crystal & symmetry & system & method & remark & result & experiment \\
\hline
interstitial F in amorphous InGaZnO4 (cooled at 3 K/ps) & - & at a site where it rests at charge -1 as a fluoride ion, with F bonded to In at 2.15 Å, In at 2.24 Å, In at 2.29 Å, Fermi level at the conduction band minimum, against ½F2 & hybrid DFT (HSE06) & a learned potential made the glass; not checked against measurements; one site in one model & ΔE$_{f}$ (charge -1) -3.08 eV & - \\
Li$_{2}$Pd & P6/mmm, hexagonal & - & DFT (r2SCAN) & the lattice has imaginary phonons at 295 K in one or more functionals & a 4.2259 Å; unit cell dimension c 2.6814 Å & a = 4.222, c = 2.724 Å (diffraction) \\
polar dissociation of an isolated InCl$_{3}$(NH$_{3}$) molecule to InCl$_{3}$⁻ and NH$_{3}$⁺ by electron impact & - & - & B2GP-PLYP-D3(BJ)//ωB97X-D3(BJ) & not checked against measurements & 0 K thermochemical threshold energy 8.87 eV & - \\
HNMe2 adsorbed on Si(110), with one H on each top Si atom & - & coverage 0.80 per nm², intact & rev-vdW-DF2//r2SCAN+rVV10 & not checked against measurements & adsorption energy, defined as E(adsorbate/surface) − E(surface) − E(free adsorbate) -0.33 eV & - \\
β-Si$_{3}$N$_{4}$(0001) covered with NH$_{2}$ (6.0 nm⁻²) and NH (6.0 nm⁻²) & - & band of the antisymmetric Si-N stretch of NH bonded to two Si (mixed with the bend of NH bonded to two Si; one mode per cell) at the reacting site after the step N-H* + Hf(NMe2)4 → N-Hf(NMe2)3* + HNMe2, 1.5 nm² cell & DFT-PBEsol & not checked against measurements; the product may have lower forms; rough, from few k-points & IR band intensity per simulation cell (sum over both field directions parallel to the surface) 190 km/mol & - \\
(0001)-oriented α-Al$_{2}$O$_{3}$ with its surface hydroxylated to 15.3 bridging OH per nm² & - & surface O atom (bonded to H and 2 Al, and to In of the adsorbate; donating 2 H bonds to O; level with the adsorbate-free surface's top heavy atom; one of 2 alike) beside intact adsorbed InCl3, coverage 0.73 per nm² & r2SCAN+rVV10 & - & internuclear distance of the oxygen-hydrogen bond 0.98 Å; length of the shortest oxygen–aluminum bond 1.86 Å; longest O–Al bond length 1.99 Å; length of the O-In bond to the adsorbed species 2.28 Å; shortest H···acceptor distance for H-bonds donated to O 2.09 Å & - \\
gas-phase reaction MoCl4(thf)2 + H2 → MoHCl3(thf)2 + HCl & - & thf: tetrahydrofuran & ωB97M(2)//PBE0-D3(BJ) & not checked against measurements & reaction enthalpy ΔH$_{r}$ at T = 298 K 117.3 kJ/mol & - \\
SiF$_{2}$ adsorbed on a bare RuAl(110) slab & - & coverage 1.00 per nm², intact & vdW-DF2 & the same calculation in r2SCAN+rVV10 missed its lab check & adsorption energy, defined as E(adsorbate/surface) − E(surface) − E(free adsorbate) -2.11 eV & - \\